{"formula": "ilmenite-type MgGeO3", "sg": "R-3", "case": "(11-20) surface, 9.9 Å film", "xc": "rigid-ion Morse (force field)", "surface energy [J/m²]": 1.92}
{"formula": "B3 MgTe", "case": "(110) face, t_film = 11.5 Å", "xc": "DFT-r2SCAN", "surface energy [J/m²]": 0.39}
{"formula": "MgPbS2 (magnesium lead sulfide)", "sg": "Pmmn", "xc": "DFT-PBEsol", "volume [Å³ per atom]": 21.7}
{"formula": "M'-LuTaO4", "sg": "P2/c", "xc": "DFT-PBE", "remark": "doubtful: it includes the strain energy of another functional's geometry", "energy of formation [eV per atom]": -3.28}
{"formula": "alpha-Cs3Sb2Cl9", "sg": "P321", "xc": "DFT-PBEsol", "lattice constant a [Å]": 7.525, "lattice constant c [Å]": 9.221, "measured": "a = 7.633, c = 9.345 Å (diffraction)"}
{"formula": "BaSr2Ti3O9 (barium strontium titanium oxide)", "sg": "P-3m1", "case": "neutral V_{O} defect (site 2 of 2), calculated in a cell of 30 atoms", "xc": "DFT-PBE", "theoretical gap between filled and empty levels [eV]": 0.000}
{"formula": "Mg2Zn2Te3Se", "sg": "R3m", "xc": "DFT-PBEsol", "remark": "doubtful", "mean electronic relative permittivity": 7.118, "long-wavelength refractive index (mean over directions)": 2.668}
{"formula": "MoS2 (molybdenum sulfide)", "case": "P_{S} defect in a sheet, 1-in-24 replacement", "xc": "DFT-r2SCAN", "lattice constant a [Å]": 3.196, "height between the outermost atoms [Å]": 3.096, "mean distance from the doped site to its 3 nearest neighbours [Å]": 2.402, "change in area per atom [%]": 0.788}
{"formula": "Ga2TeSe", "sg": "P-3m1", "xc": "PET-OMat-S+D3(BJ) (machine-learned potential)", "bulk modulus [GPa]": 28}
{"formula": "Na3LiC2O6", "sg": "Cm", "xc": "MACE-MPA-0 (machine-learned potential)", "volume [Å³ per atom]": 12.4}
{"formula": "Al3As2Sb", "sg": "P3m1", "case": "neutral Al_{i} defect, 24-site supercell, all Δμ = 0 relative to the elemental phases", "xc": "DFT-PBE", "defect formation energy [eV]": 2.49}
{"formula": "Si4Sn3Ge", "sg": "P-43m", "case": "neutral V_{Si} defect, calculated in a cell of 32 atoms", "xc": "DFT-r2SCAN", "mean outward shift of the defect site's first shell of neighbours [Å]": -0.229, "largest shift of a host atom [Å]": 0.287}
{"formula": "YCl (yttrium chloride)", "sg": "R-3m", "case": "sheet, 3L", "xc": "rev-vdW-DF2", "density of states within about 0.2 eV of the Fermi level [states/eV per atom]": 1.637}
{"formula": "CuAgBr2", "sg": "P-4m2", "xc": "DFT-PBEsol", "remark": "doubtful: it includes the strain energy of another functional's geometry", "energy of mixing from AgBr and CuBr in the F-43m structure [meV/atom]": 5.496}
{"formula": "intermetallic CuZnAl4", "sg": "I422", "xc": "DFT-PBEsol", "lattice constant a [Å]": 6.109, "lattice constant c [Å]": 4.863, "density [g/cm³]": 4.334, "mean distance to the nearest neighbour [Å]": 2.551, "shortest distance between two atoms [Å]": 2.431}
{"formula": "intermetallic AuCu2Sn3", "sg": "C2/m", "case": "(100) face, t_film = 10.9 Å", "xc": "DFT-PBEsol", "work function [eV]": 4.39}
{"formula": "hcp Cu", "sg": "P63/mmc", "case": "(10-11) surface, 7.9 Å film", "xc": "DFT (LDA)", "theoretical band gap [eV]": 0.00, "measured": "bulk Cu (Fm-3m): band gap = 0 eV (a metal, no gap)"}
{"formula": "NaCrSe2 (sodium chromium selenide)", "sg": "R-3m", "case": "(11-20) face, t_film = 5.6 Å", "xc": "SevenNet-0 (machine-learned potential)", "surface energy [J/m²]": 0.56}
{"formula": "Ga2NAs", "sg": "P-4m2", "case": "neutral V_{Ga} defect, calculated in a cell of 32 atoms", "xc": "DFT-PBEsol", "largest shift of a host atom [Å]": 0.538}
{"formula": "NbMoS4", "sg": "P-6m2", "case": "Sb substituting for S (next to 3 Nb), 2.78% Sb", "xc": "DFT-r2SCAN", "remark": "doubtful: the average over energy may be far from the value at the Fermi level itself, and can even change the other way", "density of states within about 0.4 eV of the Fermi level [states/eV per atom]": 0.331}
{"formula": "CsCl-type RuTi", "case": "(110) face, t_film = 6.5 Å", "xc": "DFT-PBEsol", "remark": "doubtful: it includes the strain energy of another functional's geometry", "surface energy [J/m²]": 2.85}
{"formula": "Ta2Si (tantalum silicide)", "sg": "I4/mcm", "case": "As_{Si} defect, As doping level: 25%", "xc": "WC", "density of states within about 0.4 eV of the Fermi level [states/eV per atom]": 0.627}
{"formula": "intermetallic RuCuGa4", "sg": "Pmmm", "xc": "DFT (LDA)", "density of states within about 0.4 eV of the Fermi level [states/eV per atom]": 0.377}
{"formula": "rutile VO2", "sg": "P42/mnm", "case": "(100) surface, 6.8 Å film", "xc": "PET-OMat-S (machine-learned potential)", "surface energy [J/m²]": 1.04}